With LDA, we obtain for the (001) monoclinic MoCrSi₂ surface [P2₁] (14.1 Å film) a work function of 4.41 eV.
Calculations on rhombohedral Sb₂SeTe₂ [R-3m] with HSEsol yield a calculated Eg^dir of 0.367 eV. Experiment gives Sb2SeTe2 (alloy, R-3m) a band gap of 0.38 eV (4.2 K, infrared transmission).
Calculations on a neutral Sb-on-As antisite (site 4 of 5) in In4Al2As5Sb [Cm] (36-atom cell) with HSE06 yield a calculated largest energy gap near the Fermi level of 0.988 eV and a calculated occupied-unoccupied gap of 0.988 eV.
Calculations on trigonal HfZr₂W₃N₆ [P3] with PBE yield a DOS within ~0.4 eV of EF of 0.148 states/eV per atom.
With r²SCAN, we obtain for neutral Va_V (next to 2 Ni, 8 Pt and 2 V) in orthorhombic VPtNi [Pmmm] (36-atom cell) a DOS within ~0.4 eV of EF of 0.841 states/eV per atom.
Calculations on a sheet of BP [P63/mmc] (5 layers) with rev-vdW-DF2 yield an energy of cleavage of 0.39 J/m2.
With PBEsol, we obtain for neutral Vac_K in face-centered cubic K (27-atom cell) a DOS within ~0.4 eV of EF of 0.758 states/eV per atom.
With PBE, we obtain for Ba_Sc in B1 ScN (1 in 16) a substitution energy E_sub of 8.31 eV.
Calculations on monoclinic SnGeSi₂O₈ [C2] with PBEsol yield an E_form of -2.19 eV atom⁻¹.
Calculations on Zn_Fe in tetragonal FeCoNi [I4mm] (1 in 9) with PBE yield a DOS within ~0.4 eV of EF of 1.059 states/eV per atom, a spin polarization P close to the Fermi level of -61.33 %, a total spin moment per cell of 41.13 μ_B and a largest single-site spin moment (m_max) of 2.605 μ_B.
Calculations on 15R-ZnS [R3m] with PBEsol yield an E_form of -0.81 eV atom⁻¹. When ZnS (phase not stated) is measured, the formation enthalpy is -48.5 kcal/mol, or -1.05 eV/atom (298 K).
With LDA, we obtain for F_O (next to 2 Nb and 1 W) in monoclinic Nb₂WVO₈ [P2/m] (1 in 16) a length of lattice vector a of 4.805 Å, a length of lattice vector b of 2.801 Å, a unit cell dimension c of 9.615 Å, an average bond length at the dopant site (3 nearest neighbors) of 2.167 Å and an atomic volume change ΔΩ/Ω0 of 0.142 %.
Calculations on a thin film exposing the (100) face of ScIn₃Te₄ (about 8 Å thick, with S for the outermost Te) with HSE06 yield an electron affinity χ of 4.61 eV.
With SCAN, we obtain for rhombohedral Sn₄S₆TeSe [R3m] an average electron effective mass of 0.38 m₀.
Calculations on neutral Ta_Nb in monoclinic ordered Ta₀.₆Nb₀.₄C [C2/m] (30-atom cell) with PBEsol yield a DOS within ~0.4 eV of EF of 0.328 states/eV per atom.
Calculations on the (100) orthorhombic InGaAlSb₃ surface [Imm2] (4.4 Å film) with PBEsol yield a mean nearest-neighbour distance of 2.652 Å, a vertical distance between the film's topmost and bottommost nuclei of 2.918 Å and a shortest interatomic distance d_min of 2.609 Å.
With PBEsol, we obtain for a thin film exposing the (110) face of CoSi₂ (about 10 Å thick, with W for the outermost Co) a work function of 4.91 eV.
Calculations on LiMgPdSn-type RuFeCoSi with MACE-MPA-0 (machine-learned potential) yield a frequency of the lowest Γ-point optical mode (negative values denote imaginary frequencies) of 210.3 cm-1.
With PBE, we obtain for the (11-20) trigonal GaAlAsSb surface [P3m1] (4.2 Å film) a calculated Eg^dir of 1.652 eV.
With HSE03, we obtain for a nanosheet of trigonal Ge₃SSeTe [P3m1] (1 layer) a calculated Eg^dir of 0.739 eV.
Calculations on rhombohedral AsSbSeTe₂ [R3m] with LDA (remark: doubtful: it includes the strain energy of another functional's geometry) yield an E_form of -0.11 eV atom⁻¹.
Calculations on neutral Fᵢ in orthorhombic MgF₂ [Imma] (24-atom cell, F-rich) with SevenNet-l3i5 (machine-learned potential) yield a ΔEf of -0.91 eV.
With PBE, we obtain for trigonal Mg₃Li₂Au [P-3m1] (remark: doubtful: it includes the strain energy of another functional's geometry) an E_form of -0.33 eV atom⁻¹.
With PBE, we obtain for monoclinic Ba₂BiTaO₆ [C2/m] a length of lattice vector a of 10.51 Å, a length of lattice vector b of 6.087 Å, a unit cell dimension c of 6.146 Å, a density of 7.857 g/cm³, a mean nearest-neighbour distance of 2.181 Å and a lattice parameter β (conventional cell) of 125.2 °.